r2SCAN+rVV10 predicts that TiRuAs (P-62m) has a calculated band gap of 0.00 eV.
r2SCAN+rVV10 predicts that Zr₅Te₄ (I4/m) has a volume of 25.1 Å³/atom. As measured, it has a volume of 24.74 Å³/atom (293 K, diffraction).